DFT results

Within DFT (PBEsol), Nd₂MnIr₄As₃ [No. 115] is found to have a magnetic moment of 0.87 μB/atom. K₅HCl₄ [No. 166] was studied in r2SCAN meta-GGA, where its hole mass (harmonic mean over directions) equals 5.586 m_e. In₃SiSn₄ [No. 65] was studied in r²SCAN-L (remark: doubtful: it includes the strain energy of another functional's geometry), where its formation energy equals 0.22 eV/atom. Within SOGGA, RuNiPtIn [No. 216] is found to have a density of states within about 0.2 eV of the Fermi level of 1.231 states/eV per atom, a mean Fermi velocity of 1.746 10⁵ m/s, a spin polarisation near the Fermi level of -28.71 % and a largest spin moment on one atom of 0.879 μB. VSn2S5Se [P3m1] was studied in r²SCAN+rVV10, where its volume equals 22.0 Å³/atom. Within r2SCAN meta-GGA, ScTa₆Nb₂ [No. 164] (-1% uniaxial strain along [11-20]) is found to have a mean transverse strain of 0.387 %. As measured, CO2 (alpha-CO2 (cubic), Pa-3) has a highest zone-centre phonon of 2344 cm⁻¹ (film, 65 K, infrared transmission spectroscopy). Within vdW-DF3-opt2, CO₂ [No. 60] (at 3 GPa) (remark: without LO-TO splitting) is found to have a highest zone-center phonon of 2416 cm-1. Within N12, Pd₆PbSb [No. 123] is found to have a density of states within about 0.2 eV of the Fermi level of 0.475 states/eV per atom. Within r2SCAN meta-GGA, Hf₂NbAl [No. 63] (-3% uniaxial strain along [001], other dimensions held) is found to have a density of states within about 0.2 eV of the Fermi level of 0.749 states/eV per atom, an energy relative to the unstrained cell of 12.31 meV/atom and a uniaxial stress, positive in tension of -6.887 GPa. BaAs₂O₆ [No. 15] (-1.5% uniaxial strain along [001]) was studied in HSE06 hybrid DFT, where its volume equals 14.2 Å³/atom. Within DFT (PBEsol), TiMnFePt [No. 216] (+2.25% biaxial strain in the (001) plane) is found to have a density of states within about 0.2 eV of the Fermi level of 0.447 states/eV per atom, a mean Fermi velocity of 3.059 10⁵ m/s, a spin polarisation near the Fermi level of 44.09 %, a largest spin moment on one atom of 3.303 μB, a magnetocrystalline anisotropy (positive for an easy axis) of -0.087 meV/atom and a magnetocrystalline anisotropy per volume (positive for an easy axis) of -1.023 MJ/m³. Ag₈Cd [No. 139] was studied in r²SCAN+rVV10, where its formation energy equals -0.02 eV/atom. Mg₂Nb₂Sc [No. 139] was studied in DFT (PBEsol), where its volume equals 19.5 Å³/atom. Within r2SCAN meta-GGA, AcInOSe2 [P4/nmm] is found to have an electron effective mass of 1.34 m_e. LiSn₂Cl₅ [No. 1] (+3% biaxial strain in the (001) plane, other dimensions held) was studied in DFT (PBEsol), where its mean distance to the nearest neighbour equals 2.544 Å, its shortest distance from Cl to its first shell of neighbours equals 2.417 Å and its longest distance from Cl to its first shell of neighbours equals 3.270 Å. Cs₂LuScS₄ [No. 166] was studied in HSEsol, where its calculated smallest direct gap equals 3.439 eV. Experimentally, unstrained ZrB12 (Fm-3m) has a volume of 7.81 Å³/atom (140 K, diffraction). Within r2SCAN meta-GGA, ZrB12 [Fm-3m] (+2.4% biaxial strain in the (111) plane) is found to have a volume of 8.1 Å³/atom. Within revTPSS, cubic Ba2BiTaO6 [Fm-3m] (at 10 GPa) is found to have a volume of 15.0 Å³/atom. CaCu₃PdZn₂ [No. 42] (-1.6% biaxial strain in the (001) plane) was studied in r2SCAN meta-GGA, where its energy relative to the unstrained cell equals 4.729 meV/atom and its mean in-plane stress, positive in tension equals -3.170 GPa. Within DFT (PBEsol), TaCo2Al [Fm-3m] (-1% biaxial strain in the (001) plane) is found to have a volume of 12.7 Å³/atom. Within HSE06 hybrid DFT, GaAl₄BP₆ [No. 8] (+2% uniaxial strain along [010]) is found to have a calculated smallest direct gap of 1.846 eV and a hole mass (harmonic mean over directions) of 0.410 m_e. Within HSE06 hybrid DFT, Ag₃InAl₂Se₆ [No. 122] is found to have a calculated band gap of 1.81 eV. Nb₂Co₃Al₃ [No. 99] (+0.75% uniaxial strain along [110]) was studied in PET-MAD-S 1.6 (machine-learned potential), where its volume equals 13.6 Å³/atom. Within optB88-vdW, ordered Hf₀.₅Zr₀.₅TiVRu [No. 115] (remark: doubtful: it includes the strain energy of another functional's geometry) is found to have a formation energy of -0.27 eV/atom. CeCoAs₂ [No. 129] was studied in PBEsol+SOC, where its magnetic moment equals 0.13 μB/atom. Within r2SCAN meta-GGA, Cd2SnPbPAs3 [P1] (+3% biaxial strain in the (001) plane) is found to have an energy relative to the unstrained cell of 9.759 meV/atom and a mean in-plane stress, positive in tension of 1.828 GPa. TaCo3 [P63/mmc] was studied in r2SCAN meta-GGA, where its density of states within about 0.2 eV of the Fermi level equals 0.772 states/eV per atom. Within r2SCAN meta-GGA, ordered In₀.₇₅Ga₀.₂₅P₀.₇₅Sb₀.₂₅ [No. 38] is found to have a formation energy of -0.33 eV/atom. Within r²SCAN+SOC, C₂H₆Zn [No. 14] (remark: doubtful: it includes the strain energy of another functional's geometry) is found to have a formation energy of -0.09 eV/atom. Within r2SCAN meta-GGA, Zn₃TlInSe₆ [No. 146] is found to have a formation energy of -0.66 eV/atom. Within MACE-MPA-0 (machine-learned potential), ordered Ba₀.₅Ca₁.₅Pd₃Cu [No. 160] is found to have a lowest optical phonon at the zone centre (negative if imaginary) of 57.72 cm⁻¹. Mn2CoNi9 [P4/mmm] was studied in MACE-MPA-0 (machine-learned potential), where its lowest optical phonon at the zone centre (negative if imaginary) equals 104.5 cm⁻¹.